First-principles data

Q: What does PBE give for a neutral V-on-Ta antisite in VTaC2 (P4/mmm) (32-atom cell)?
A: The density of states within about 0.4 eV of the Fermi energy is 0.486 states/eV per atom.

Q: What does PBE give for a neutral Ti vacancy (site 3 of 3) in NbTi3Si4 (Pmmm) (32-atom cell)?
A: The density of states within about 0.4 eV of the Fermi energy is 0.627 states/eV per atom.

Q: What does PBEsol give for the (110) surface of RuNiAl2 (P4/mmm) (4.2 Å film)?
A: The average nearest-neighbor distance ⟨dNN⟩ is 2.467 Å, the film thickness measured between the outermost atomic centers is 2.135 Å and the closest atom–atom distance is 2.445 Å.

Task: estimate the r2SCAN result for a neutral missing Sc atom (site 3 of 3) in Sc5GaN6 (No. 187) (calculated in a cell of 36 atoms).
Answer: average outward breathing displacement of the defect's nearest neighbours 0.123 Å and displacement d_max of the most displaced host atom 0.151 Å

Task: estimate the GFN1-xTB (tight binding) result for ordered Al0.8Ga0.2P (No. 8).
Answer: cell volume per atom 21.6 Å³ per atom

Task: estimate the r2SCAN result for neutral interstitial Si in orthorhombic magnesium silicon nitride (32-atom host supercell, chemical potentials taken from the elemental phases).
Answer: defect formation energy 8.74 eV

Task: estimate the LDA result for SiC (silicon carbide) (No. 194).
Answer: cell volume per atom 8.1 Å³ per atom
In the lab, SiC (27-layer polytype, R3m) shows a volume of 10.34 Å³/atom (diffraction).

Task: estimate the HSE06 result for a sheet of BiSbSeTe2 (R3m) (2 layers).
Answer: calculated direct gap Eg,dir 0.752 eV

Task: estimate the HSEsol result for La2Co2O3Se2 (I4/mmm) (remark: not the ground state).
Answer: net spin moment 0.67 μ_B/atom

Q: What does LDA give for the (100) surface of SnSi3 (Pmma) (8.0 Å film, hydrogen-capped)?
A: The excess energy per unit surface area vs. the bulk and free H2 molecules is -0.041 J/m².

Q: What does r2SCAN give for Bi2LaLi (No. 129)?
A: The density of states within about 0.2 eV of the Fermi energy is 0.276 states/eV per atom.

Q: What does r²SCAN+D4 give for a 2D sheet of Sb2Te3 (antimony telluride) (No. 62) (layer count 2)?
A: The ionization potential (IP) is 4.69 eV.

Q: What does LDA give for the (11-20) surface of wurtzite InSb (P63mc) (9.4 Å film) (remark: doubtful: it includes the strain energy of another functional's geometry)?
A: The surface energy γ is 0.45 J/m².

Task: estimate the PW91 result for a (001) thin film of MnO (manganese(II) oxide) (approximately 11 Å thick, with Mg on the outermost Mn sites).
Answer: workfunction 2.12 eV

Q: What does PBEsol give for the (11-20) Al3Co surface (No. 166) (5.6 Å thick layer)?
A: The workfunction is 4.30 eV.

Task: estimate the PBEsol result for a neutral missing Se atom (6-fold site) in MnNi6Se8 (No. 225) (calculated in a cell of 30 atoms).
Answer: density of states within about 0.4 eV of the Fermi energy 0.857 states/eV per atom, spin polarization P close to the Fermi level 3.04 % and highest spin moment of any atom 3.098 Bohr magnetons

Q: What does PBEsol give for the (110) ordered Ba0.5Ca0.5Si2 surface (No. 20) (19.5 Å thick layer)?
A: The density of states within about 0.2 eV of the Fermi energy is 0.275 states/eV per atom.

Task: estimate the WC result for the (110) Al2CoIr surface (No. 225) (8.3 Å thick layer).
Answer: density of states within about 0.2 eV of the Fermi energy 0.620 states/eV per atom

Q: What does r2SCAN give for a neutral Li-on-Ag antisite in Li4AgCuBi2 (R3m) (32-atom cell)?
A: The density of states within about 0.4 eV of the Fermi energy is 0.044 states/eV per atom.

Q: What does PET-OMAD-S (machine-learned potential) give for the (10-11) face of hexagonal diamond (carbon) (hydrogen-terminated film, 4.8 Å thick)?
A: The excess energy per unit surface area vs. the bulk and free H2 molecules is -0.985 J/m².

Task: estimate the PBE+D3(BJ) result for a 2D sheet of In2Bi2As3Br3 (No. 8) (1-layer-thick film).
Answer: cleaving energy 0.42 J/m²

Q: What does rSCAN give for Si3C (No. 156)?
A: The density of states within about 0.4 eV of the Fermi energy is 0.168 states/eV per atom.

Q: What does PBEsol give for Al7Co (No. 187)?
A: The density of states within about 0.4 eV of the Fermi energy is 0.497 states/eV per atom, the spin polarization P close to the Fermi level is -6.87 % and the highest spin moment of any atom is 0.435 Bohr magnetons.

Task: estimate the PBE result for the (10-11) surface of Au4Cu (R-3m) (10.1 Å film).
Answer: surface energy γ 0.91 J/m²
When Cu0.2Au0.8 (alloy) is measured, the mean surface energy is 1.14 J/m² (1123 K).